{"formula": "Cu2Sn2Te3", "sg": "P2_1/c", "case": "under 2 GPa", "xc": "r2SCAN", "DOS near E_F (about ±0.4 eV) [states/eV per atom]": 0.274}
{"formula": "Pd7In", "sg": "I4/mmm", "case": "at 5 GPa", "xc": "SCAN", "DOS near E_F (about ±0.2 eV) [states/eV per atom]": 1.162}
{"formula": "V2Co3Pd", "sg": "C2", "xc": "PBEsol", "V/N [Å^3/atom]": 11.7}
{"formula": "NiGe2P3", "sg": "Cm", "case": "constrained to the NiSi2P3 lattice", "xc": "r2SCAN", "DOS near E_F (about ±0.4 eV) [states/eV per atom]": 0.241}
{"formula": "Sr2MnWO6", "sg": "P21/c", "case": "+2.4% biaxial strain in the (100) plane", "xc": "PBEsol", "remark": "not the ground state", "largest single-site spin moment (m_max) [Bohr magnetons]": 4.192, "strain energy per atom [meV atom⁻¹]": 10.03, "mean in-plane stress σ_∥ (positive = tensile) [GPa]": 5.259, "experiment": "unstrained Sr2MnWO6 (P21/c): ordered moment = 4.54 μB (for Mn, 2.4 K, neutron powder diffraction)"}
{"formula": "ZrSnSe4", "case": "two-dimensional crystal, isotropic in-plane strain of +0.5%", "xc": "PBEsol", "E_vac − E_F [eV]": 5.91}
{"formula": "C2P2O6S2", "sg": "C2/c", "case": "under 6 GPa", "xc": "LDA", "calculated energy gap [eV]": 1.79}
{"formula": "HfSTe", "sg": "P-6m2", "xc": "rev-vdW-DF2", "DOS near E_F (about ±0.2 eV) [states/eV per atom]": 0.498}